HSE06 hybrid DFT run on Li2Zn2AsP (No. 8) finished: cell volume per atom = 16 Å³/atom
GGA-PBEsol run on GaPOS3 (No. 1), uniaxial strain ε = -1.2% along [001] finished: cell volume per atom = 20 Å³/atom
AM05 run on L12 TiPd3 (Pm-3m), +1.5% biaxial strain in the (111) plane finished: cell volume per atom = 15 Å³/atom [experimental value: unstrained TiPd3 (Pm-3m): volume = 13.94 Å³/atom (diffraction)]
HSE06 hybrid DFT run on Cu2ZnIn2Se2S3 (No. 8) finished: cell volume per atom = 22 Å³/atom